HSE06@PBE run on Mg2SeTe (P-4m2) finished: theoretical VBM–CBM gap = 2.76 eV
r²SCAN+D3(BJ) run on C6H18SSi2 (C2/c), at 4 GPa finished: theoretical VBM–CBM gap = 5.45 eV
HSE run on RhLiZnGa (Pm), +2.25% axial strain in the [001] direction finished: theoretical VBM–CBM gap = 0.00 eV
revM11 run on Pb5HgSe3Te3 (P3m1) finished: theoretical VBM–CBM gap = 4.28 eV
r²SCAN+D4 run on SbTeSe3 (P21/m), at a pressure of 6 GPa finished: theoretical VBM–CBM gap = 0.00 eV
HISS run on In4GaAs5 (I-4) finished: theoretical VBM–CBM gap = 0.96 eV; vs observed: In0.8Ga0.2As (alloy, zinc blende, F-43m): band gap 0.56 eV (film, 77 K, photoluminescence)
TPSSh run on AgNCO (P21/m), at a pressure of 3 GPa finished: theoretical VBM–CBM gap = 4.00 eV
HSE run on Pb3CdS4 (P-43m) finished: theoretical VBM–CBM gap = 1.30 eV
LAK run on SrAuAl2Ge (I4mm), at a pressure of 1 GPa finished: theoretical VBM–CBM gap = 0.00 eV
GGA-PBEsol run on Hg4ZnSeTe4 (R3m), +0.5% axial strain in the [0001] direction finished: theoretical VBM–CBM gap = 0.00 eV
r²SCAN+rVV10 run on Mg5CuNi2O8 (P4/mmm) (remark: doubtful) finished: theoretical VBM–CBM gap = 0.00 eV
OFR2 run on Ti2HfS4Se2 (Cm), at 8 GPa finished: theoretical VBM–CBM gap = 0.00 eV